Simulation summary

At the GGA-PBE level, B2 CoTi [Pm-3m] shows an average volume per atom of 13 Å³/atom.
According to HSE, the Si$_{\mathrm{B}}$ defect (site 2 of 2) in GaAl$_{2}$B$_{2}$N$_{5}$ [R3m] (25% Si doping) has a theoretical HOMO-LUMO gap of 0.000 eV.
At the HSE06@PBE level, PbCd$_{5}$S$_{5}$Te [Cm] shows a theoretical energy gap of 2.0 eV.
At the DFT-LDA level, the (100) face of Ga$_{3}$Al$_{2}$AsSb$_{4}$ [Imm2] (thickness t = 6.4 Å) (remark: doubtful: the gap is so narrow that the bands may be crossed or inverted) shows a theoretical direct band gap of 0.291 eV.
According to GGA-PBE, the (100) surface of TaW [P2/m] (6.6 Å film) has a density of states within about 0.2 eV of the Fermi energy of 1.261 states/eV per atom.
According to DFT-LDA, a nanosheet of MoSeTe [Pnma] (1L) has an electron affinity (EA) of 4.0 eV.
According to r²SCAN, Ge$_{2}$BiSbS$_{5}$ [Cm] has an average volume per atom of 25 Å³/atom.
At the r²SCAN level, the Si$_{\mathrm{P}}$ defect in a sheet of MgP$_{2}$SnS$_{6}$ (1 in every 6 substituted) shows a ΔE$_{sub}$ of -0.7 eV.
At the WC level, the Cd$_{\mathrm{Ag}}$ defect (site 2 of 2) in orthorhombic Ag$_{3}$Sn (1 in every 24 substituted) shows a density of states within about 0.4 eV of the Fermi energy of 0.284 states/eV per atom.
According to PET-OMat-S (machine-learned potential), In$_{2}$GaSb$_{3}$ [P3m1] has an E$_{f}$ of -0.1 eV per atom.
According to MACE-MPA-0 (machine-learned potential), AlP$_{3}$O$_{9}$ [Cc] has a bulk modulus B of 70 GPa.
According to DFT-LDA, Na2SiO3 [Cmc21] has a lattice constant a of 10.40 Å, a unit cell dimension b of 5.996 Å and a lattice constant c of 4.734 Å. In experiments on it, a = 10.43, b = 6.02, c = 4.81 Å (diffraction, on the paper's own axes).
According to GGA-PBE, the (0001) face of alpha-Ga$_{2}$O$_{3}$ [R$\bar{3}$c] (thickness t = 9.0 Å) has an IP of 7.0 eV.
According to PET-OMAD-S (machine-learned potential), Tl$_{4}$InGa$_{3}$Se$_{8}$ [P$\bar{4}$2m] has a G$_{VRH}$ of 14.32 GPa, an E$_{Hill}$ of 37.02 GPa, a highest Γ-point phonon frequency of the simulation cell of 258.4 cm-1, an enthalpy of mixing ΔH$_{mix}$ from the I4/mcm end members TlInSe$_{2}$ and TlGaSe$_{2}$ of 3.639 meV atom⁻¹, an isotropic Poisson ratio (VRH) of 0.293 and a longitudinal sound speed in the polycrystalline material of 2.618 km s⁻¹.
According to SevenNet-0+D3(BJ) (machine-learned potential), the (110) surface of thortveitite (Sc2Si2O7) [C2/m] (15.2 Å film) has a surface energy γ of 1.2 J m⁻².
At the GGA-PBEsol level, the (11$\bar{2}$0) face of CdHgSSe [P3m1] (thickness t = 8.6 Å) shows an IP of 5.8 eV.